Within GGA-PBEsol, CaSb2HfO6 in R3 is found to have a bulk modulus of 34 GPa.

B2 ScCu was studied in PET-OMAD-S (machine-learned potential), where its bulk modulus equals 90 GPa.

Cs2PtCl2Br2 in Pmm2 was studied in PET-OMAD-S (machine-learned potential), where its bulk modulus equals 10 GPa.

Zr4InSiN2 in P-6m2 was studied in PET-OMat-S (machine-learned potential), where its bulk modulus equals 136 GPa.

Within PET-MAD-S 1.6 (machine-learned potential), LuInC3N6 in R3 is found to have a bulk modulus of 46 GPa.

W2Mo2Ru3Pt in Cmm2 was studied in GGA-PBEsol, where its bulk modulus equals 316 GPa.

Within PET-OMat-S (machine-learned potential), MgPd3Ag2 in P-3m1 is found to have a bulk modulus of 116 GPa.

CaPbCdO2I2 in Cm was studied in GGA-PBEsol, where its bulk modulus equals 33 GPa.

NaGeSb in R3m was studied in GGA-PBEsol, where its bulk modulus equals 30 GPa.

KMg4Bi3 in P4/mmm was studied in GGA-PBEsol, where its bulk modulus equals 22 GPa.

Within PET-OMAD-S (machine-learned potential), BaMgAl3 in I-4m2 is found to have a bulk modulus of 45 GPa.

TiAg5 in P-62m was studied in PET-OMAD-S (machine-learned potential), where its bulk modulus equals 122 GPa.

Within GGA-PBEsol, Cd2InBiO6 in R3 is found to have a bulk modulus of 140 GPa.

Within GGA-PBEsol, KRbLaYTe4 in P2/m is found to have a bulk modulus of 28 GPa.

YScSi in I4/mmm was studied in MACE-MPA-0 (machine-learned potential), where its bulk modulus equals 72 GPa.

Mo3IrAgAl3 in P3m1 was studied in PET-OMAD-S (machine-learned potential), where its bulk modulus equals 162 GPa.

Within rigid-ion Morse (force field), SrSiO3 in P212121 is found to have a bulk modulus of 40 GPa. Experimentally, SrSiO3 (Pm-3m) has a bulk modulus of 211 GPa (diamond-anvil cell P-V data).

Within PET-OMAD-S (machine-learned potential), GaSc2In2N5 in C2/m is found to have a bulk modulus of 187 GPa.

Within GGA-PBEsol, PdPtAuCu2 in Cm is found to have a bulk modulus of 197 GPa.

Within MACE-MPA-0 (machine-learned potential), Mg6NiPtPd4 in I4/mmm (remark: doubtful: it relaxed to a cell whose proportions differ from the given one's by over 8%) is found to have a bulk modulus of 93 GPa.

Ti2W3S4Se6 in P3m1 was studied in rVV10, where its bulk modulus equals 45 GPa.

Within PET-OMat-S (machine-learned potential), In2Al2PSb3 in R3m is found to have a bulk modulus of 45 GPa.

Bi2Sb2SeTe5 in C2/m was studied in SevenNet-0+D3(BJ) (machine-learned potential), where its bulk modulus equals 39 GPa.

HfPtSSe3 in P3m1 was studied in rVV10, where its bulk modulus equals 40 GPa.